Relaxed structures from a DFT study of interstitial Mo in CdTe (F-43m)

They can include metastable forms and reference structures, such as a clean host or a free molecule. Learned potentials proposed many of the starting structures, and made any amorphous part.

A periodic cell (Cd27MoTe27, charge +4, atomic moments summing to 1.8 μB), relaxed in r2SCAN+rVV10 with forces of up to 0.13 eV/Å left:
55
Lattice="9.7754 0 -9.7754 0 9.7754 -9.7754 9.7754 9.7754 0" pbc="T T T"
Te 11.493 11.393 -17.909
Te 14.687 14.621 -17.942
Te 17.918 17.825 -17.923
Cd 13.036 9.721 -16.229
Te 14.695 11.374 -14.697
Te 17.932 14.627 -14.694
Te 11.418 8.105 -14.65
Te 8.159 11.391 -14.567
Te 11.505 14.76 -14.564
Te 14.594 17.852 -14.601
Cd 6.769 6.548 -13.034
Cd 9.836 9.716 -13.024
Cd 13.04 12.796 -13.027
Mo 13.034 16.336 -13.03
Te 17.907 11.389 -11.503
Te 14.569 14.763 -11.499
Te 11.473 17.859 -11.468
Te 11.412 4.869 -11.42
Te 14.648 8.103 -11.425
Te 4.933 11.414 -11.358
Te 11.371 11.373 -11.371
Te 8.135 14.621 -11.377
Te 8.173 8.186 -11.347
Cd 9.826 6.506 -9.832
Cd 13.029 9.713 -9.836
Cd 9.774 13.03 -9.763
Cd 6.551 9.814 -9.736
Cd 6.743 3.029 -9.551
Cd 9.541 0.24 -9.544
Cd 3.267 6.55 -9.52
Te 11.347 8.179 -8.182
Te 14.569 11.386 -8.161
Te 8.144 4.962 -8.146
Te 4.944 8.189 -8.108
Te 8.148 11.432 -8.141
Te 11.383 14.626 -8.133
Cd 13.035 6.544 -6.771
Cd 6.753 0.242 -6.748
Cd 9.553 3.036 -6.735
Cd 3.25 3.301 -6.475
Cd 0.046 6.502 -6.475
Cd 6.468 6.51 -6.461
Cd 9.748 9.807 -6.548
Cd 6.521 13.032 -6.523
Te 4.879 4.87 -4.88
Te 8.122 8.179 -4.942
Te 11.362 11.412 -4.933
Cd 3.264 0.257 -3.259
Cd 0.041 3.302 -3.276
Cd 3.258 6.491 -3.261
Cd 9.532 6.545 -3.253
Cd 6.46 9.713 -3.268
Cd 6.476 3.304 -3.244
Cd 3.266 3.3 -0.045
Cd 6.473 6.501 -0.048

A periodic cell (Cd27MoTe27, charge +2, atomic moments summing to 3.4 μB), relaxed in r2SCAN+rVV10:
55
Lattice="9.7754 0 -9.7754 0 9.7754 -9.7754 9.7754 9.7754 0" pbc="T T T"
Cd 16.339 16.282 -19.459
Cd 13.002 13.085 -19.43
Te 11.439 11.332 -17.894
Te 17.879 17.999 -17.894
Te 14.686 14.653 -17.664
Cd 9.917 13.084 -16.319
Cd 19.442 16.288 -16.345
Te 11.331 8.019 -14.655
Te 14.659 11.131 -14.667
Mo 14.657 14.567 -14.671
Te 17.649 14.653 -14.698
Te 14.675 18.275 -14.652
Te 8.238 11.538 -14.644
Te 11.673 14.657 -14.636
Cd 9.753 9.757 -13.111
Cd 6.514 6.875 -13.032
Cd 12.969 12.656 -12.959
Cd 19.408 13.081 -13.011
Cd 9.883 16.289 -12.982
Te 14.634 14.652 -11.667
Te 11.377 4.829 -11.396
Te 17.883 11.332 -11.437
Te 8.171 14.691 -11.387
Te 11.445 17.999 -11.435
Te 14.647 8.017 -11.347
Te 8.205 8.188 -11.341
Te 11.319 11.263 -11.316
Te 4.91 11.537 -11.322
Cd 16.321 13.084 -9.9
Cd 12.988 16.281 -9.869
Cd 9.776 0.015 -9.776
Cd 9.782 6.454 -9.77
Cd 6.43 9.756 -9.796
Cd 13.123 9.755 -9.751
Cd 9.777 13.074 -9.775
Te 8.168 4.829 -8.162
Te 4.902 8.015 -8.208
Te 11.355 8.187 -8.202
Te 8.233 11.262 -8.236
Te 14.642 11.536 -8.228
Te 11.378 14.691 -8.165
Cd 6.592 0.28 -6.585
Cd 3.2 9.562 -6.573
Cd 6.583 12.653 -6.593
Cd 3.244 3.325 -6.525
Cd 6.544 6.46 -6.534
Cd 13.056 6.892 -6.503
Cd 9.803 9.754 -6.437
Te 4.886 4.885 -4.889
Te 8.216 8.019 -4.9
Te 11.315 11.535 -4.908
Cd 3.187 0.28 -3.188
Cd 6.533 3.327 -3.249
Cd 3.232 6.461 -3.243
Cd 6.573 9.565 -3.206

A periodic cell (Cd27MoTe27, atomic moments summing to 1.8 μB), relaxed in r2SCAN+rVV10:
55
Lattice="9.7754 0 -9.7754 0 9.7754 -9.7754 9.7754 9.7754 0" pbc="T T T"
Cd 9.778 9.781 -19.541
Cd 13.038 13.161 -19.313
Cd 16.321 16.186 -19.34
Te 11.445 11.323 -17.878
Te 17.874 18.014 -17.87
Te 14.755 14.591 -17.573
Cd 10.011 13.164 -16.285
Cd 19.338 16.172 -16.319
Te 11.277 7.945 -14.676
Te 14.672 10.877 -14.674
Te 17.583 14.585 -14.74
Mo 14.65 14.9 -14.672
Te 8.305 11.611 -14.633
Te 11.747 14.602 -14.572
Te 14.672 18.728 -14.65
Cd 6.339 7.003 -13.212
Cd 9.734 9.723 -13.107
Cd 13.076 12.565 -13.078
Cd 12.992 6.462 -12.993
Cd 19.328 13.153 -13.023
Cd 9.978 16.183 -12.998
Te 14.575 14.594 -11.744
Te 11.371 4.805 -11.365
Te 8.132 8.117 -11.423
Te 11.354 11.227 -11.365
Te 17.882 11.313 -11.441
Te 11.447 18.016 -11.449
Te 14.669 7.949 -11.282
Te 8.202 14.699 -11.34
Te 4.915 11.609 -11.245
Cd 16.298 13.159 -10.005
Cd 13.001 16.181 -9.984
Cd 9.777 6.492 -9.774
Cd 6.446 9.722 -9.822
Cd 9.779 12.972 -9.784
Cd 13.102 9.73 -9.74
Te 4.878 7.948 -8.276
Te 14.632 11.608 -8.308
Te 8.185 4.806 -8.182
Te 8.206 11.215 -8.212
Te 11.338 14.696 -8.212
Te 11.419 8.124 -8.135
Cd 6.664 0.454 -6.664
Cd 3.22 3.352 -6.557
Cd 6.554 6.46 -6.561
Cd 3.167 9.455 -6.609
Cd 6.501 12.563 -6.495
Cd 9.816 9.722 -6.445
Cd 13.214 7.028 -6.339
Te 4.886 4.886 -4.887
Te 8.267 7.944 -4.885
Te 11.243 11.607 -4.921
Cd 6.554 3.35 -3.218
Cd 6.61 9.455 -3.169
Cd 3.105 0.454 -3.108

A periodic cell (Cd27MoTe27, charge +6), relaxed in r2SCAN+rVV10 with forces of up to 0.16 eV/Å left:
55
Lattice="9.7754 0 -9.7754 0 9.7754 -9.7754 9.7754 9.7754 0" pbc="T T T"
Te 11.492 11.346 -17.935
Te 14.681 14.612 -17.947
Te 17.909 17.791 -17.935
Te 14.683 11.355 -14.732
Te 17.919 14.61 -14.715
Te 11.419 8.075 -14.65
Te 8.136 11.348 -14.565
Te 11.517 14.807 -14.544
Te 14.522 17.814 -14.538
Cd 9.831 9.685 -13.056
Cd 9.795 3.299 -13.035
Cd 6.853 6.574 -13.05
Cd 16.203 9.71 -13.042
Cd 13.025 12.699 -13.042
Mo 13.021 16.274 -13.049
Te 11.523 17.81 -11.556
Te 17.901 11.358 -11.525
Te 14.522 14.79 -11.55
Te 11.404 4.856 -11.432
Te 14.629 8.086 -11.447
Te 11.341 11.353 -11.379
Te 8.121 14.609 -11.375
Te 8.187 8.183 -11.322
Te 4.959 11.435 -11.325
Cd 13.04 9.71 -9.865
Cd 13.003 3.298 -9.812
Cd 9.817 6.452 -9.823
Cd 16.224 6.514 -9.838
Cd 9.763 13.02 -9.778
Cd 6.559 9.804 -9.725
Cd 9.5 0.227 -9.537
Cd 6.786 2.95 -9.516
Cd 3.244 6.577 -9.452
Te 11.311 8.199 -8.216
Te 14.559 11.358 -8.167
Te 8.134 11.451 -8.154
Te 8.156 4.918 -8.138
Te 4.963 8.18 -8.099
Te 11.362 14.61 -8.149
Cd 13.037 6.591 -6.875
Cd 6.766 0.227 -6.784
Cd 9.518 2.933 -6.769
Cd 9.721 9.817 -6.577
Cd 3.275 3.301 -6.504
Cd 6.469 6.45 -6.478
Cd 0.045 6.508 -6.479
Cd 3.228 9.689 -6.464
Cd 6.505 13.024 -6.535
Te 8.081 8.197 -4.988
Te 11.326 11.436 -4.979
Te 4.868 4.856 -4.882
Cd 3.255 0.421 -3.261
Cd 6.479 3.297 -3.277
Cd 3.252 6.463 -3.266
Cd 9.399 6.589 -3.25

A periodic cell (Cd27MoTe27, charge +1, atomic moments summing to 4.1 μB), relaxed in r2SCAN+rVV10:
55
Lattice="9.7754 0 -9.7754 0 9.7754 -9.7754 9.7754 9.7754 0" pbc="T T T"
Cd 9.778 9.784 -19.538
Te 14.65 14.655 -17.986
Te 11.413 11.399 -17.918
Te 17.911 17.926 -17.916
Cd 13.024 9.809 -16.257
Cd 9.849 13.044 -16.254
Cd 19.481 16.301 -16.258
Cd 6.542 9.772 -16.248
Mo 14.641 14.557 -15.009
Te 11.393 8.129 -14.675
Te 8.167 11.423 -14.661
Te 14.701 11.455 -14.669
Te 17.789 14.619 -14.692
Te 14.632 17.883 -14.666
Te 11.51 14.695 -14.65
Cd 9.775 9.771 -13.07
Cd 13.021 6.523 -13.045
Cd 16.314 9.792 -13.013
Cd 19.481 13.038 -13.034
Cd 9.828 16.32 -12.999
Cd 6.454 6.513 -12.91
Cd 13.059 13.039 -12.861
Te 11.377 4.871 -11.447
Te 8.148 8.132 -11.432
Te 14.659 8.138 -11.431
Te 4.89 11.406 -11.435
Te 11.394 11.373 -11.413
Te 17.905 11.407 -11.362
Te 8.162 14.667 -11.423
Te 11.434 17.918 -11.353
Te 14.67 14.657 -11.207
Cd 9.731 6.459 -9.815
Cd 6.448 9.722 -9.834
Cd 13.103 9.822 -9.804
Cd 9.83 13.096 -9.816
Cd 6.568 3.227 -9.636
Cd 3.221 6.557 -9.632
Te 11.305 8.23 -8.288
Te 8.261 11.262 -8.314
Te 8.189 4.892 -8.068
Te 4.908 8.167 -8.074
Te 14.652 11.379 -8.074
Te 11.362 14.651 -8.071
Cd 6.687 12.841 -6.775
Cd 12.904 6.714 -6.695
Cd 3.251 3.267 -6.472
Cd 6.536 6.53 -6.47
Cd 9.787 9.774 -6.462
Te 4.889 4.888 -4.878
Te 8.171 8.139 -4.851
Te 11.381 11.41 -4.859
Cd 6.531 3.277 -3.267
Cd 13.012 9.779 -3.245
Cd 3.214 3.233 -0.054
Cd 6.552 6.558 -0.035

A periodic cell (Cd27MoTe27, charge +3, atomic moments summing to 2.5 μB), relaxed in r2SCAN+rVV10 with forces of up to 0.13 eV/Å left:
55
Lattice="9.7754 0 -9.7754 0 9.7754 -9.7754 9.7754 9.7754 0" pbc="T T T"
Te 11.468 11.402 -17.901
Te 14.679 14.618 -17.945
Te 17.916 17.832 -17.925
Cd 13.034 9.74 -16.246
Te 11.416 8.116 -14.653
Te 14.676 11.389 -14.682
Te 17.935 14.624 -14.686
Te 11.414 14.693 -14.66
Te 8.17 11.407 -14.596
Te 14.622 17.841 -14.626
Cd 6.73 6.545 -13.035
Cd 9.819 9.736 -13.03
Cd 13.043 12.887 -13.022
Mo 13.033 16.268 -13.034
Te 17.894 11.402 -11.48
Te 11.407 4.869 -11.415
Te 14.648 8.112 -11.425
Te 8.171 8.178 -11.358
Te 4.919 11.399 -11.376
Te 11.387 11.384 -11.388
Te 8.134 14.624 -11.388
Te 14.65 14.711 -11.414
Te 11.451 17.847 -11.44
Cd 9.806 6.503 -9.813
Cd 13.028 9.729 -9.821
Cd 9.775 13.029 -9.772
Cd 6.544 9.805 -9.745
Cd 9.563 0.227 -9.565
Cd 6.644 3.16 -9.646
Cd 3.26 6.545 -9.552
Te 11.355 8.168 -8.176
Te 14.592 11.398 -8.17
Te 8.147 4.94 -8.144
Te 4.934 8.18 -8.111
Te 8.147 11.424 -8.142
Te 11.386 14.62 -8.127
Cd 6.735 0.23 -6.726
Cd 13.04 6.541 -6.73
Cd 9.675 3.183 -6.621
Cd 3.255 3.28 -6.476
Cd 0.041 6.503 -6.478
Cd 6.484 6.505 -6.481
Cd 9.753 9.801 -6.539
Cd 6.516 13.031 -6.519
Te 4.881 4.873 -4.883
Te 8.122 8.168 -4.933
Te 11.383 11.391 -4.913
Cd 3.27 0.169 -3.255
Cd 0.037 3.282 -3.271
Cd 6.483 3.286 -3.253
Cd 3.255 6.494 -3.261
Cd 9.578 6.546 -3.252
Cd 6.471 9.732 -3.27
Cd 3.258 3.278 -0.04
Cd 6.475 6.499 -0.045

A periodic cell (Cd27MoTe27, charge +5, atomic moments summing to 1.1 μB), relaxed in r2SCAN+rVV10 with forces of up to 0.16 eV/Å left:
55
Lattice="9.7754 0 -9.7754 0 9.7754 -9.7754 9.7754 9.7754 0" pbc="T T T"
Te 11.496 11.384 -17.914
Te 14.687 14.625 -17.937
Te 17.919 17.824 -17.924
Cd 13.026 9.725 -16.226
Te 14.696 11.361 -14.7
Te 17.925 14.629 -14.697
Te 11.415 8.092 -14.648
Te 8.152 11.386 -14.566
Te 11.505 14.761 -14.564
Te 14.584 17.857 -14.585
Cd 6.783 6.561 -13.04
Cd 9.836 9.724 -13.034
Cd 13.04 12.782 -13.027
Mo 13.037 16.312 -13.032
Te 17.913 11.381 -11.506
Te 14.57 14.763 -11.496
Te 11.487 17.856 -11.48
Te 11.405 4.869 -11.419
Te 14.649 8.091 -11.427
Te 4.935 11.432 -11.352
Te 11.372 11.358 -11.37
Te 8.141 14.623 -11.373
Te 8.174 8.186 -11.347
Cd 13.037 3.308 -9.811
Cd 9.819 6.506 -9.823
Cd 13.04 9.718 -9.837
Cd 9.781 13.03 -9.767
Cd 6.548 9.825 -9.738
Cd 9.538 0.233 -9.542
Cd 6.754 3.003 -9.544
Cd 3.266 6.56 -9.506
Te 11.347 8.18 -8.184
Te 14.569 11.382 -8.156
Te 8.143 4.951 -8.147
Te 4.945 8.189 -8.103
Te 8.149 11.435 -8.142
Te 11.383 14.627 -8.136
Cd 6.756 0.234 -6.753
Cd 13.04 6.56 -6.781
Cd 9.54 3.01 -6.749
Cd 3.252 3.305 -6.482
Cd 0.041 6.505 -6.48
Cd 6.475 6.508 -6.467
Cd 9.751 9.818 -6.547
Cd 6.516 13.033 -6.523
Te 4.883 4.869 -4.882
Te 8.122 8.177 -4.943
Te 11.358 11.427 -4.936
Cd 3.262 0.284 -3.256
Cd 0.031 3.306 -3.278
Cd 3.258 6.484 -3.261
Cd 6.459 9.718 -3.262
Cd 6.484 3.309 -3.243
Cd 9.517 6.563 -3.243
Cd 6.477 6.505 -0.043

A periodic cell (Cd27MoTe27, charge +3, atomic moments summing to 2.7 μB), relaxed in r2SCAN+rVV10:
55
Lattice="9.7754 0 -9.7754 0 9.7754 -9.7754 9.7754 9.7754 0" pbc="T T T"
Cd 16.303 16.251 -19.436
Te 11.407 11.363 -17.903
Te 14.64 14.601 -17.908
Te 17.931 17.9 -17.905
Cd 9.789 12.979 -16.279
Cd 16.271 19.517 -16.277
Cd 9.755 6.506 -16.247
Cd 16.277 13.046 -16.232
Cd 13.07 16.267 -16.248
Te 11.401 8.134 -14.656
Te 8.162 11.341 -14.667
Te 14.658 11.354 -14.654
Te 11.418 14.602 -14.668
Te 17.919 14.64 -14.65
Te 14.665 17.895 -14.652
Cd 9.746 3.285 -13.007
Cd 12.934 6.476 -13.032
Cd 9.767 9.74 -12.986
Cd 16.313 9.816 -13.013
Cd 6.5 12.868 -13.031
Cd 13.086 13.044 -13.022
Cd 9.873 16.247 -13.016
Cd 16.293 16.281 -13.029
Cd 13.034 19.508 -13.046
Te 14.779 7.965 -11.512
Te 8.008 14.716 -11.529
Te 11.407 4.84 -11.361
Te 8.143 8.109 -11.394
Te 4.865 11.335 -11.376
Te 17.947 11.369 -11.378
Te 14.676 14.642 -11.395
Te 11.4 17.899 -11.385
Te 11.421 11.375 -11.2
Cd 13.267 9.56 -9.974
Cd 9.579 13.227 -9.947
Cd 6.55 3.283 -9.799
Cd 9.773 6.529 -9.776
Cd 6.549 9.738 -9.768
Cd 3.249 12.975 -9.757
Cd 13.061 16.277 -9.796
Cd 0.018 9.758 -9.741
Te 14.498 11.383 -8.16
Te 8.193 4.839 -8.138
Te 4.876 8.128 -8.142
Te 11.419 8.311 -8.131
Te 8.335 11.371 -8.115
Mo 11.394 11.353 -8.15
Te 11.401 14.47 -8.141
Cd 6.512 6.476 -6.62
Cd 3.252 9.758 -6.513
Cd 3.445 3.433 -6.33
Cd 9.579 9.555 -6.281
Te 11.388 11.382 -5.049
Te 5.008 4.95 -4.764
Te 8.033 7.965 -4.772

A periodic cell (Cd27MoTe27, charge +3, atomic moments summing to 2.7 μB), relaxed in r2SCAN+rVV10 with forces of up to 0.14 eV/Å left:
55
Lattice="9.7754 0 -9.7754 0 9.7754 -9.7754 9.7754 9.7754 0" pbc="T T T"
Te 11.347 11.473 -17.964
Te 14.675 14.657 -17.871
Te 17.853 17.897 -17.902
Cd 12.828 9.883 -16.362
Cd 19.473 16.249 -16.299
Cd 9.799 13.004 -16.159
Cd 13.058 16.286 -16.234
Cd 16.256 19.526 -16.247
Te 11.392 8.143 -14.649
Te 14.692 11.171 -14.6
Te 8.083 11.398 -14.642
Te 17.874 14.621 -14.631
Te 11.426 14.653 -14.615
Te 14.661 17.896 -14.62
Cd 3.273 9.755 -13.007
Cd 9.663 9.784 -12.979
Cd 6.527 13.052 -12.968
Cd 9.777 16.255 -12.952
Cd 16.257 16.261 -13.011
Cd 12.764 6.411 -12.916
Cd 13 13.009 -12.945
Cd 16.566 10.024 -12.743
Te 14.67 8.137 -11.589
Te 8.079 8.106 -11.369
Te 11.368 11.345 -11.401
Te 4.888 11.381 -11.392
Te 8.169 14.62 -11.358
Te 14.644 14.642 -11.363
Te 11.436 17.891 -11.376
Te 11.347 4.802 -11.279
Te 18.129 11.53 -11.189
Cd 9.784 6.607 -9.756
Cd 6.527 16.241 -9.785
Cd 3.255 6.5 -9.695
Cd 0.05 9.642 -9.681
Cd 6.506 9.785 -9.739
Cd 12.994 9.835 -9.728
Cd 3.358 13.033 -9.742
Cd 9.814 13.006 -9.738
Cd 16.216 13.03 -9.729
Te 8.29 4.749 -8.221
Te 11.436 8.127 -8.099
Te 8.147 11.38 -8.142
Te 14.649 11.392 -8.091
Te 11.385 14.657 -8.104
Te 4.909 8.138 -7.931
Cd 6.728 6.322 -6.709
Cd 3.275 3.332 -6.494
Cd 9.842 9.868 -6.545
Cd 6.537 12.989 -6.52
Te 7.996 8.148 -4.864
Te 11.461 11.411 -4.857
Te 4.929 5.089 -4.824
Mo 5.08 8.168 -4.755
Cd 0.038 3.289 -3.31

A periodic cell (Cd27MoTe27, charge +2, atomic moments summing to 3.3 μB), relaxed in r2SCAN+rVV10 with forces of up to 0.11 eV/Å left:
55
Lattice="9.7754 0 -9.7754 0 9.7754 -9.7754 9.7754 9.7754 0" pbc="T T T"
Te 11.411 11.41 -17.851
Te 14.665 14.575 -17.897
Te 17.948 17.97 -17.899
Mo 16.178 16.419 -16.373
Te 17.841 14.65 -14.712
Te 11.399 8.139 -14.608
Te 14.609 11.342 -14.606
Te 8.167 11.42 -14.608
Te 11.399 14.651 -14.644
Te 14.647 17.975 -14.607
Cd 9.783 9.786 -12.993
Cd 13.012 13.035 -13.011
Cd 19.538 13.017 -13.007
Cd 6.503 6.529 -12.911
Te 11.366 4.894 -11.422
Te 8.163 8.141 -11.381
Te 14.63 8.129 -11.378
Te 4.929 11.409 -11.371
Te 11.392 11.409 -11.385
Te 17.836 11.421 -11.428
Te 8.15 14.65 -11.377
Te 14.627 14.652 -11.388
Te 11.379 17.882 -11.39
Cd 13.005 9.783 -9.776
Cd 9.772 13.032 -9.753
Cd 6.484 3.29 -9.742
Cd 3.258 6.518 -9.736
Cd 9.749 6.493 -9.748
Cd 6.502 9.725 -9.746
Te 11.396 8.124 -8.164
Te 8.17 11.34 -8.168
Te 14.613 11.414 -8.156
Te 8.125 4.872 -8.132
Te 4.874 8.119 -8.123
Te 11.395 14.645 -8.137
Cd 6.505 0.183 -6.496
Cd 3.264 3.288 -6.493
Cd 9.744 3.293 -6.493
Cd 0.098 6.528 -6.494
Cd 6.506 6.506 -6.508
Cd 12.946 6.551 -6.483
Cd 3.254 9.726 -6.494
Cd 9.756 9.712 -6.513
Cd 6.505 12.809 -6.497
Te 4.883 4.879 -4.876
Te 8.125 8.114 -4.881
Te 11.343 11.419 -4.934
Cd 6.516 3.299 -3.252
Cd 3.272 6.503 -3.251
Cd 9.742 6.504 -3.268
Cd 6.497 9.715 -3.255
Cd 3.071 0.216 -3.091
Cd 0.127 0.219 -0.15
Cd 3.149 3.194 -0.083
Cd 6.532 6.546 -0.061

A periodic cell (Cd27MoTe27, charge +1, atomic moments summing to 4 μB), relaxed in r2SCAN+rVV10:
55
Lattice="9.7754 0 -9.7754 0 9.7754 -9.7754 9.7754 9.7754 0" pbc="T T T"
Te 11.432 11.43 -17.953
Te 17.971 17.964 -17.952
Te 14.668 14.646 -17.942
Te 11.373 8.114 -14.759
Te 8.177 11.43 -14.72
Te 14.721 11.525 -14.724
Te 11.405 14.717 -14.716
Te 17.972 14.666 -14.656
Te 14.704 17.935 -14.699
Cd 6.549 6.559 -13.063
Mo 13.168 9.664 -13.076
Cd 9.755 9.801 -13.081
Cd 13.056 13.187 -13.062
Te 8.211 14.64 -11.48
Te 11.452 4.909 -11.435
Te 8.188 8.158 -11.433
Te 4.928 11.41 -11.447
Te 11.433 11.447 -11.445
Te 17.95 11.436 -11.434
Te 14.71 14.71 -11.41
Te 11.437 17.948 -11.434
Te 14.813 8.079 -11.325
Cd 6.566 3.306 -9.801
Cd 9.823 6.546 -9.809
Cd 3.302 6.59 -9.803
Cd 6.54 9.79 -9.823
Cd 13.094 9.799 -9.775
Cd 9.778 13.104 -9.741
Cd 6.7 16.155 -9.679
Te 8.186 4.922 -8.183
Te 4.93 8.177 -8.157
Te 11.447 8.164 -8.189
Te 8.21 11.364 -8.192
Te 14.712 11.436 -8.185
Te 11.496 14.661 -8.187
Cd 9.805 3.3 -6.561
Cd 3.301 9.826 -6.571
Cd 6.681 13.127 -6.646
Cd 9.736 16.205 -6.648
Cd 6.537 0.03 -6.546
Cd 3.323 3.271 -6.521
Cd 6.563 6.549 -6.55
Cd 13.072 6.562 -6.545
Cd 9.847 9.786 -6.522
Te 4.937 4.917 -4.919
Te 8.166 8.179 -4.921
Te 11.458 11.418 -4.914
Cd 3.301 0.016 -3.29
Cd 0.071 3.264 -3.271
Cd 6.538 3.265 -3.306
Cd 3.317 6.522 -3.277
Cd 9.806 6.585 -3.29
Cd 6.573 9.819 -3.291
Cd 3.29 3.256 -0.056
Cd 0.045 0.049 -0.049

A periodic cell (Cd27MoTe27, charge +1, atomic moments summing to 4 μB), relaxed in r2SCAN+rVV10 with forces of up to 0.12 eV/Å left:
55
Lattice="9.7754 0 -9.7754 0 9.7754 -9.7754 9.7754 9.7754 0" pbc="T T T"
Cd 9.792 9.802 -19.515
Cd 13.079 13.04 -19.497
Cd 16.337 16.293 -19.492
Te 11.409 11.426 -17.894
Te 14.701 14.657 -17.888
Te 17.939 17.945 -17.884
Cd 9.777 6.517 -16.282
Cd 13.061 9.835 -16.272
Cd 16.324 13.039 -16.26
Cd 13.086 16.288 -16.256
Cd 6.532 9.769 -16.247
Te 11.459 8.117 -14.69
Te 14.687 11.417 -14.633
Te 11.417 14.68 -14.641
Te 17.947 14.659 -14.643
Te 14.68 17.924 -14.626
Te 8.229 11.355 -14.537
Cd 9.774 3.249 -13.023
Cd 6.536 6.506 -13.027
Cd 13.056 6.562 -12.998
Cd 3.277 9.779 -12.992
Cd 16.322 9.817 -13.011
Cd 13.067 13.074 -13.031
Cd 9.805 16.306 -12.996
Cd 9.93 9.665 -12.931
Cd 6.549 13.027 -12.917
Te 11.478 4.832 -11.433
Te 8.143 8.144 -11.395
Te 14.735 8.119 -11.396
Te 4.9 11.383 -11.358
Te 11.437 11.436 -11.392
Te 17.933 11.418 -11.361
Te 8.183 14.671 -11.363
Te 14.668 14.683 -11.38
Te 11.409 17.936 -11.372
Cd 9.972 6.635 -9.922
Cd 12.982 9.679 -9.866
Cd 6.526 3.29 -9.778
Cd 3.27 6.552 -9.758
Cd 6.544 9.786 -9.725
Cd 9.782 13.025 -9.735
Te 8.23 5.033 -8.218
Te 14.584 11.359 -8.165
Te 11.442 8.141 -8.094
Te 4.883 8.163 -8.121
Te 8.171 11.392 -8.109
Te 11.41 14.678 -8.147
Mo 6.701 3.172 -6.639
Cd 9.811 3.306 -6.509
Cd 6.543 6.607 -6.499
Cd 9.787 9.778 -6.481
Cd 12.959 13.047 -6.495
Te 4.927 4.858 -4.877
Te 8.171 8.151 -4.837
Te 11.417 11.381 -4.849

A periodic cell (Cd27MoTe27, atomic moments summing to 1.7 μB), relaxed in r2SCAN+rVV10 with forces of up to 0.12 eV/Å left:
55
Lattice="9.7754 0 -9.7754 0 9.7754 -9.7754 9.7754 9.7754 0" pbc="T T T"
Te 11.435 11.45 -17.952
Te 14.708 14.777 -18.02
Te 17.981 17.959 -17.926
Cd 9.759 12.991 -16.27
Cd 6.582 9.679 -16.187
Cd 13.099 16.129 -16.163
Te 14.787 11.437 -14.882
Te 11.426 8.172 -14.725
Te 17.959 14.648 -14.699
Te 8.11 11.406 -14.61
Te 11.392 14.545 -14.59
Te 14.669 17.839 -14.602
Cd 13.116 12.873 -13.16
Cd 9.698 9.672 -13.097
Cd 16.328 9.934 -13.072
Cd 13.135 6.809 -12.954
Cd 3.286 9.781 -13.019
Cd 16.273 16.16 -13.001
Cd 9.786 16.264 -13.016
Te 11.332 11.36 -11.573
Te 18.134 11.435 -11.526
Te 11.505 5 -11.447
Te 8.102 8.064 -11.408
Te 4.9 11.419 -11.403
Te 14.628 14.481 -11.365
Te 11.44 17.89 -11.419
Te 14.566 8.628 -11.298
Te 8.085 14.749 -11.35
Mo 13.828 11.139 -10.545
Cd 16.228 6.811 -9.866
Cd 9.837 13.087 -9.884
Cd 13.059 3.326 -9.795
Cd 9.671 6.369 -9.824
Cd 0.071 9.79 -9.79
Cd 6.525 9.778 -9.791
Cd 16.429 12.885 -9.846
Cd 13.056 16.262 -9.79
Cd 12.376 9.528 -9.056
Te 4.914 8.107 -8.181
Te 8.243 11.391 -8.242
Te 11.428 14.638 -8.159
Te 8.086 4.778 -8.129
Te 14.844 11.397 -8.032
Te 10.988 7.703 -7.709
Cd 6.621 13.127 -6.713
Cd 3.281 9.787 -6.593
Cd 3.371 3.341 -6.534
Cd 0.033 6.523 -6.546
Cd 6.518 6.494 -6.514
Cd 9.631 9.832 -6.358
Te 11.509 11.391 -4.967
Te 4.868 4.978 -4.796
Te 8.067 8.104 -4.793
Cd 0.195 3.349 -3.353
Cd 6.525 3.326 -3.234

A periodic cell (Cd27MoTe27, atomic moments summing to 1.7 μB), relaxed in r2SCAN+rVV10:
55
Lattice="9.7754 0 -9.7754 0 9.7754 -9.7754 9.7754 9.7754 0" pbc="T T T"
Cd 9.781 9.825 -19.483
Te 11.446 11.438 -17.858
Te 14.64 14.664 -17.922
Te 17.899 17.898 -17.946
Cd 16.161 12.924 -16.308
Cd 12.957 9.709 -16.2
Cd 9.816 13.073 -16.191
Te 11.32 7.928 -14.762
Te 8.102 11.379 -14.709
Te 17.82 14.581 -14.702
Te 14.648 17.948 -14.68
Te 14.585 11.337 -14.569
Te 11.355 14.905 -14.647
Mo 12.011 12.139 -14.28
Cd 9.822 9.73 -13.197
Cd 6.682 6.696 -13.119
Cd 19.522 13.051 -13.06
Cd 16.279 9.755 -12.973
Cd 13.479 13.745 -12.748
Te 11.507 11.43 -11.711
Te 8.125 14.671 -11.466
Te 11.374 4.862 -11.41
Te 14.639 8.064 -11.445
Te 8.248 8.246 -11.396
Te 4.885 11.42 -11.422
Te 17.933 11.401 -11.394
Te 11.416 17.996 -11.362
Te 15.05 15.086 -11.056
Cd 9.817 12.952 -10.01
Cd 13.033 9.83 -9.946
Cd 13.033 3.273 -9.788
Cd 9.802 6.547 -9.77
Cd 6.537 9.83 -9.788
Cd 6.646 3.253 -9.677
Cd 3.221 6.677 -9.631
Te 11.379 14.587 -8.286
Te 11.411 8.257 -8.224
Te 14.633 11.411 -8.233
Te 8.165 11.485 -8.21
Te 8.238 4.919 -8.071
Te 4.931 8.247 -8.072
Cd 13.03 6.62 -6.614
Cd 9.763 9.849 -6.569
Cd 16.242 9.787 -6.59
Cd 13.023 13.057 -6.587
Cd 9.684 16.12 -6.632
Cd 6.544 6.555 -6.51
Te 4.888 4.87 -4.956
Te 8.137 8.237 -4.917
Te 11.401 11.44 -4.922
Cd 3.244 0.052 -3.279
Cd 6.5 3.265 -3.302
Cd 3.238 6.452 -3.297
Cd 9.704 6.676 -3.193
Cd 6.506 6.491 -0.017
